Compound; Symmetry; Case; Theory; V/N [Å³/atom]; lab value
Al3CuNiRh; Amm2, No. 38; -; DFT (r2SCAN); 12.7; -
N2ScY; C2/m, No. 12; +1% (001) biaxial strain; DFT-PBEsol; 13.0; -
CdSn2ZnO4; Imm2; at 1.5 GPa; DFT (LDA); 15.3; -
Ni2Sc2Sn; P4/mbm, No. 127; -; DFT-PBE; 17.1; volume 17.00 Å³/atom (diffraction)
CdO3Zn2; Imm2, No. 44; -1.5% (001) biaxial strain; DFT-PBEsol; 12.9; -
Ag4SeTe; Pc; -; DFT (r2SCAN); 21.8; -
O6Pb2SbSc; P4/mmm, No. 123; +3.6% (100) biaxial strain; DFT-PBE; 14.4; -
ordered Zr0.5Hf0.5Si; Pmmm, No. 47; -; DFT-PBE; 18.0; -
As5Ga6P; P3m1, No. 156; -; GFN1-xTB (tight binding); 23.8; -
ordered In0.5Ga0.5Sb0.5As0.5; R3m, No. 160; -; DFT (r2SCAN); 29.0; -
HfTa3Al2C2; P3m1; -; MACE-MPA-0 (machine-learned potential); 14.9; -
CdFHO; P6_3mc, No. 186; -; MACE-MPA-0 (machine-learned potential); 13.3; -